When AgPt (No. 187) (+2.25% [0001] uniaxial strain, lateral dimensions fixed) is calculated with r²SCAN, the calculated Eg is 0.00 eV.
When stage-2 lithiated graphite (C12Li) (+2.4% [1-100] uniaxial strain, lateral dimensions fixed) is calculated with PBE+D3(BJ), the calculated Eg is 0.00 eV. Experimentally, unstrained C12Li (P6/mmm) has a band gap of 0 eV (a metal, no gap).
When Cr3NbN4 (P4/mmm) is calculated with PBE, the calculated Eg is 0.00 eV.
We ran PBEsol on zinc-blende tungsten mononitride and found that its calculated Eg is 0.00 eV.
We ran HSE06@PBE on Al3AsPSb (No. 156) (under 2 GPa) and found that its calculated Eg is 1.07 eV.
We ran HSE06@PBE on wurtzite AlSb (P63mc) (+1.5% shear strain between [11-20] and [0001]) and found that its calculated Eg is 1.58 eV. Experimentally, unstrained AlSb (F-43m) has a band gap of 1.6 eV.
When Al3As2Sb (No. 119) ([001] axis strained uniaxially by +0.75%) is calculated with r²SCAN+D3(BJ), the calculated Eg is 1.50 eV.
We ran WC on ordered Si0.5Ge0.25Sn0.25 (No. 115) (under biaxial strain of +0.5% in the (110) plane) (remark: doubtful: the gap is so narrow that the bands may be crossed or inverted) and found that its calculated Eg is 0.04 eV.
We ran GW (G₀W₀@LDA) on Al3AsP2 (No. 156) (-3.6% [0001] uniaxial strain, lateral dimensions fixed) and found that its calculated Eg is 1.92 eV.
When ordered Ge0.5Si0.5O2 (No. 82) is calculated with PBE0, the calculated Eg is 7.45 eV.
When a two-dimensional structure of Se4SnZr is calculated with WC, the calculated Eg is 0.00 eV.
When CsHINa (No. 99) is calculated with GW (G₀W₀@PBE), the calculated Eg is 5.06 eV.
When ordered WS0.75Se1.25 (No. 156) (P3m1 ordering, 30% unlike pairs) is calculated with PBE+D3(BJ), the calculated Eg is 0.72 eV.
We ran RPBE on Cd2GeLi (No. 216) (constrained to the Mg2LiGe lattice) and found that its calculated Eg is 0.00 eV.
We ran LDA on cubic spinel germanium nitride and found that its calculated Eg is 2.13 eV.
We ran r²SCAN on vacancy-ordered double perovskite rubidium hexachlorostannate and found that its calculated Eg is 3.06 eV. When it is measured, the optical gap is 4.42 eV (powder, diffuse reflectance).